First-principles data

We ran DFT-PBEsol on Ni4B3 (C2/c) and found that its E_f is -0.4 eV atom⁻¹. Experiment gives Ni4B3 (orthorhombic, Pnma) a formation enthalpy of -179.1 kJ/mol (298 K).
When K2CuGaCl6 (No. 225) is calculated with PBE+D4 (remark: doubtful: it includes the strain energy of another functional's geometry), the E_f is -1.4 eV atom⁻¹.
When Mn3IrO (No. 115) is calculated with DFT-PBE, the E_f is -0.5 eV atom⁻¹.
When Ca2RuSnO6 (No. 123) is calculated with MACE-MPA-0 (machine-learned potential), the E_f is -2.0 eV atom⁻¹.
We ran r2SCAN+rVV10 on BiTeBr (No. 186) (remark: doubtful: it includes the strain energy of another functional's geometry) and found that its E_f is -0.7 eV atom⁻¹. Experimentally, BiTeBr (P3m1) has a formation enthalpy of -127.2 kJ/mol (298 K, from decomposition vapour pressure data).
We ran PET-MAD-S 1.6 (machine-learned potential) on In5AlN6 (No. 8) and found that its E_f is -0.3 eV atom⁻¹.
We ran DFT-PBEsol on AlGaAs2 (No. 6) and found that its E_f is -0.4 eV atom⁻¹.
When Sc2Sb2S3Te3 (Cm) is calculated with DFT-PBE (remark: doubtful: it includes the strain energy of another functional's geometry), the E_f is -0.8 eV atom⁻¹.
We ran DFT-PBE on gamma-Si3N4 and found that its E_f is -1.0 eV atom⁻¹. Measurements on Si3N4 (Fd-3m) find a formation enthalpy of -776 kJ/mol, or -1.149 eV/atom (powder, oxide melt drop solution calorimetry).
We ran DFT-PBE on Mn6AlGe (No. 123) (remark: not the ground state) and found that its E_f is 0.0 eV atom⁻¹.
When ZrTi2SSe5 (No. 156) is calculated with PBE+D3(BJ), the E_f is -1.2 eV atom⁻¹.
We ran DFT-r2SCAN on LiBiO2 (No. 166) and found that its E_f is -1.4 eV atom⁻¹.
When TiSiGe (No. 22) is calculated with DFT-PBEsol, the E_f is -0.6 eV atom⁻¹.
We ran DFT (LDA) on ZrTi2TaSi8 (No. 25) and found that its E_f is -0.6 eV atom⁻¹.
When Lu2Mn2Ga2O9 (No. 55) is calculated with PBE+U, the E_f is -2.7 eV atom⁻¹.
We ran PET-OMAD-S (machine-learned potential) on NbTiMo2Si8 (No. 6) and found that its E_f is -0.4 eV atom⁻¹.
When Sc2PbZrO6 (No. 31) is calculated with DFT-r2SCAN (remark: doubtful: it includes the strain energy of another functional's geometry), the E_f is -3.3 eV atom⁻¹.
When VSiC2 (P3m1) is calculated with optB86b-vdW, the E_f is -0.1 eV atom⁻¹.
We ran PBE+D3 on In3Ga2AlN6 (No. 8) (remark: doubtful: it includes the strain energy of another functional's geometry) and found that its E_f is -0.5 eV atom⁻¹.
We ran DFT (LDA) on AgCo5Sn2 (Pm) and found that its E_f is 0.1 eV atom⁻¹.
When CaH12O6Br2 (No. 150) is calculated with LAK (remark: doubtful: it includes the strain energy of another functional's geometry), the E_f is -1.3 eV atom⁻¹. In the lab, it shows a formation enthalpy of -597.2 kcal/mol (298 K).
We ran PBE+rVV10L on Sn5Si3C4 (No. 6) (remark: doubtful: it includes the strain energy of another functional's geometry) and found that its E_f is 0.6 eV atom⁻¹.
We ran PET-OMAD-S (machine-learned potential) on Be5Sc (No. 191) and found that its E_f is -0.2 eV atom⁻¹.
We ran DFT-PBEsol on Ga4Al2P3As3 (No. 156) and found that its E_f is -0.4 eV atom⁻¹.
When Sr2CuCrO4 (No. 123) is calculated with revPBE (remark: not the ground state; doubtful: it includes the strain energy of another functional's geometry), the E_f is -1.8 eV atom⁻¹.
When Zn4Te3Se (Pm-3m) is calculated with DFT-PBE, the E_f is -0.2 eV atom⁻¹.
We ran DFT-PBE on MgCuSe2 (P3m1) and found that its E_f is -0.6 eV atom⁻¹.
When CsVSi2O6 (No. 31) is calculated with PBE+U, the E_f is -2.7 eV atom⁻¹.
We ran PET-OMAD-S (machine-learned potential) on In2Al2Sb3As (No. 160) and found that its E_f is -0.1 eV atom⁻¹.
When Li3Au (No. 225) is calculated with PET-MAD-S 1.6 (machine-learned potential), the E_f is -0.4 eV atom⁻¹.
We ran DFT-PBEsol on Cs4Cr2S5 (No. 8) and found that its E_f is -0.8 eV atom⁻¹.
When PtIr7Ge7Si (No. 8) is calculated with DFT (LDA) (remark: doubtful: it includes the strain energy of another functional's geometry), the E_f is -0.4 eV atom⁻¹.